First-principles data

| formula | symmetry | experiment | theory | remark | calculated band gap [eV] |
|---|---|---|---|---|---|
| Ga1 O4 Sc1 Zn1 | P2/m | - | r²SCAN | - | 3.04 |
| In12Ga4BiP15 | P-4m2 | - | r²SCAN | - | 0.92 |
| pyrochlore dysprosium digermanate | - | - | HSE | 4f levels left out | 5.16 |
| In2 Ni2 O7 | P-1 | - | HSE | - | 1.24 |
| TiO(SO$_4$) (titanium oxide sulfate) | Pnma | - | GW (G₀W₀@r2SCAN) | - | 5.83 |
| As2 Be1 Si1 | Pna2$_1$ | - | r2SCANh | - | 1.67 |
| ordered Hg$_{0.2}$Zn$_{0.8}$Te$_{0.6}$Se$_{0.4}$ | P1 | - | HSE06 with spin-orbit coupling | - | 1.47 |
| Bi1 O16 Sc3 Ti5 | C2/m | - | DD-r2SCANH with spin-orbit coupling | - | 3.61 |
| Cs2Cd2AsBr3 | P-4m2 | - | HSE | - | 1.82 |
| ordered Rb$_{0.0625}$K$_{0.1875}$Li$_{0.75}$NbO$_2$ | P-3m1 | - | HSE | - | 2.36 |
| LaH$_3$ (lanthanum(III) hydride) | Pm-3m | LaH3 (Fm-3m): optical gap 1.87 eV | HSE | - | 3.20 |
| O4 Sn2 Ti1 | Pbam | O4 Sn2 Ti1 (P42/mbc): optical gap 1.5 eV (roughly, the onset of the photovoltage, at an unstated temperature, by surface photovoltage spectroscopy, on a powder) | r2SCAN+rVV10 | - | 0.91 |
| Cr1 P1 V1 | Pnma | - | HSE | - | 0.00 |
| Bi1 Nb1 O6 Zn1 | P-42$_1$m | - | HSE | - | 1.58 |
| zinc-blende LiF | F-43m | LiF (Fm-3m): band gap 13.6 eV (direct, at zone centre) | HSE | - | 10.10 |
| Cd1 Hg2 Se2 Te1 | Cmc2$_1$ | - | r2SCAN+rVV10 | - | 0.00 |
| InGaN2 | Pna21 | In0.5Ga0.5N (alloy, wurtzite, P63mc): band gap 1.75 eV (film, 295 K, optical absorption) | HSE | - | 1.76 |
| As1 Bi3 O7 | R3m | - | DD-r2SCANH with spin-orbit coupling | - | 3.70 |
| Ir7 Mn4 Si6 | Im-3m | - | r²SCAN | - | 0.00 |
| Cs4 F9 K1 O3 Sn1 W1 | Pm | - | HSE | - | 5.47 |
| ordered Cs$_2$CuMgGaSe$_{2.5}$S$_{1.5}$ | C2 | - | HSEsol | - | 2.30 |
| B10 Mg3 Na2 Sc3 | P3m1 | - | r2SCAN+rVV10 | - | 0.00 |
| In3AlP4 | P-43m | In3AlP4 (alloy, P63mc): band gap 2.05 eV (nanostructure, 300 K, cathodoluminescence) | HSE | - | 2.01 |
| Ba2PdGeO6 | Fm-3m | - | r2SCAN+rVV10 | - | 0.00 |